Simulation summary

Calculations on W(110) with Bi in a quarter of its top layer with r²SCAN+rVV10 (remark: the added element's arrangement is assumed) yield a work function Φ of 4.30 eV.
With rev-vdW-DF2, we obtain for ScSi (131) (space group Cmcm) (outer planes as cut: Si2/Sc/Sc/Si2 at depths of 0.0/0.4/1.7/2.1 Å, axes: 4.0 × 9.9 × 3.7 Å) (remark: not checked against measurements) a work function Φ of 4.59 eV.
With r²SCAN+rVV10 on rescaled PBEsol geometries, we obtain for NiAl (201) (space group Pm-3m) (miscut from aluminum-terminated (100), not reconstructed, energetically preferred edge in PBEsol at the middle of the chemical potential range, most undercoordinated atom Al with 8 neighbors, 0.5 Al atoms per period short of the bulk-plus-terrace count) (remark: not checked against measurements) a work function Φ of 4.44 eV. When NiAl (Pm-3m) is measured, the work function is 4.8 eV (single crystal, (110) face).
Calculations on bare C54-TiSi2(001) with r²SCAN on r²SCAN+rVV10 geometries (remark: the thin slab distorts; the surface is metastable, as it has a lower form) yield a work function Φ of 3.76 eV.
Calculations on the (100) surface of Cu (space group Fm-3m) (unreconstructed) with r²SCAN+rVV10 on rescaled PBEsol geometries (remark: not checked against measurements) yield a work function Φ of 4.61 eV. As measured, it has a work function of 4.59 eV (single crystal, (100) face, photoelectric yield).
Calculations on a pseudomorphic copper monolayer on tantalum (110) with RPBE (remark: the added element's arrangement is assumed) yield a work function Φ of 3.55 eV.
Calculations on HfSi (201) (space group Pnma) (outer planes as cut: HfSi/Si/Si/HfSi at depths of 0.0/0.6/0.9/1.6 Å, axes: 6.9 × 3.8 × 5.2 Å) with r²SCAN+rVV10//rev-vdW-DF2 (remark: not checked against measurements) yield a work function Φ of 4.03 eV.
With rev-vdW-DF2, we obtain for VAl3 (110) (space group I4/mmm) (outer planes as cut: AlV/Al2/AlV/Al2 at depths of 0.0/1.3/2.7/4.0 Å, axes: 3.8 × 3.8 × 8.3 Å) (remark: not checked against measurements) a work function Φ of 4.56 eV.